Simulation summary

formula, symmetry, case, functional, computed band gap [eV], observed
WS2, P63/mmc, +4.5% biaxial strain in the (0001) plane, GFN1-xTB (tight binding), 0.90, "unstrained WS2 (2H, P63/mmc): band gap 1.35 eV (bulk)"
ZrTaGe2, Pmm2, on the lattice of ZrTaSi2, PBE, 0.00, -
InF3, Pm-3m, -1.2% biaxial strain in the (001) plane, PBEsol, 4.02, unstrained InF3 (R-3c): band gap 8.2 eV
SbBN2, "C2/m, #12", -2.4% biaxial strain in the (100) plane, B3LYP, 0.91, -
omega-phase zirconium, -, -, LDA, 0.00, "band gap 0 eV (ω, a metal, no gap)"
1T-Li2MnO2, -, +1.5% uniaxial strain along [0001], LDA, 0.66, -
NiAl7, Cmmm, -, PBE+rVV10L, 0.00, -
ilmenite-type zinc metastannate, -, -, mBJ, 3.02, "band gap 3.7 eV (powder, optical absorption)"
WMoTe4, "P21/m, #11", +4.5% shear strain between [100] and [010], LDA, 0.00, -
W2Mo2Se3Te5, "P3m1, #156", -, GLLB-SC, 0.52, -
W2Si3C5, "R3m, #160", +1% uniaxial strain along [0001], PBEsol, 0.00, -
Mg2STe, "P3m1, #156", "+2% biaxial strain in the (0001) plane, other dimensions held", HSEsol, 2.38, -